Simulation summary

1. beta-NaFeO2-type magnesium tin nitride: DFT (r2SCAN) computed Eg 1.58 eV [measured: MgSnN2 (alloy, Fm-3m): band gap 2.3 eV]
2. cubic perovskite CsCaCl3 [Pm-3m]: hybrid DFT (HSE06) computed smallest valence-to-conduction band separation at the same k-point 7.06 eV
3. Ta2FePtSn2 [R3m, rhombohedral], ISPIN = 1: DFT (r2SCAN) density 12.52 g/cc, cohesive energy 5.78 eV atom⁻¹
4. NaUO2(BO3) [P63/mmc]: DFT (r2SCAN) density 6.04 g/cc, energy above the convex hull of competing phases 72 meV atom⁻¹, cohesive energy 6.20 eV atom⁻¹ [measured: NaUO2(BO3) (orthorhombic, Pbcm): density 5.5 g/cm³ (X-ray)]